{"formula": "Cu1 Ga1 Hg2 Te4", "sg": "I-42m", "xc": "r²SCAN+rVV10", "density [g/cm³]": 7.08, "energy above competing phases [meV/atom]": 13, "cohesive energy [eV/atom]": 2.56}
{"formula": "Ca2 Hf3 O8(201) slab", "sg": "P-1", "xc": "RPBE", "remark": "on (201), next to Hf and O", "barrier to splitting gaseous H2 in RPBE [eV]": 0.38, "transition-state energy for splitting H2 in RPBE [eV]": 0.38}
{"formula": "(NH4)2Cd(NH3)2(C2O4)Cl2", "sg": "P2/c", "xc": "HSE06", "calculated least direct gap [eV]": 5.10, "calculated band gap with spin-orbit coupling [eV]": 4.84}
{"formula": "C2 K1 O6 Sc1", "sg": "R-3c", "xc": "r2SCAN", "shear modulus [GPa]": 24, "Young's modulus [GPa]": 63}
{"formula": "Na2Te2O7", "sg": "Imma", "xc": "r2SCAN", "formation energy [eV/atom]": -1.38}
{"formula": "wurtzite MnO(10-10) slab", "xc": "r2SCAN", "adsorption energy of whole H2 in r2SCAN [eV]": -0.13}
{"formula": "Be3 Li1 Na1 O4", "sg": "I4/m", "xc": "r2SCAN", "bulk modulus [GPa]": 142}
{"formula": "Ga3 Te1 Y4", "sg": "Cmcm", "xc": "r2SCAN", "shear modulus [GPa]": 45, "Young's modulus [GPa]": 111}
{"formula": "Ba4 Bi4 Ti1", "sg": "P42/nmc", "xc": "HSE06", "calculated band gap [eV]": 0.99}
{"formula": "Nb1 Pd1 Se1 Ta6(001) slab", "sg": "P4/nmm", "xc": "rev-vdW-DF2", "work function [eV]": 4.11}
{"formula": "alpha-Sb2O3", "expt.": "band gap 4.2 eV (senarmontite); Sb2O3 (Pccn): optical gap 3.32 eV (taking the transition as direct, at an unstated temperature, by diffuse reflectance, on a powder)", "xc": "HSE06", "calculated least direct gap [eV]": 4.51, "calculated band gap with spin-orbit coupling [eV]": 4.23}
{"formula": "Cs2LiCuTe2", "sg": "P-4m2", "xc": "HSE06+D3", "magnetic moment [μB/atom]": 0.00}
{"formula": "BaIr2", "sg": "P4132", "xc": "r2SCAN", "shear modulus [GPa]": 28, "Young's modulus [GPa]": 78}
{"formula": "Pd2 Ta1(001) slab", "sg": "Immm", "xc": "r2SCAN", "surface energy [J/m2]": 2.15}
{"formula": "BaCd4Al12S21", "sg": "Fmm2", "xc": "r2SCAN", "formation energy [eV/atom]": -1.22}
{"formula": "ScAlN2", "sg": "R-3m", "case": "neutral N vacancy, N-rich", "xc": "r2SCAN", "formation energy [eV]": 3.98}